Benchmark for EuAuP (P63/mmc)

Volume: calculated: r²SCAN 22.03 Å³/atom | measured: 22.17 Å³/atom (diffraction)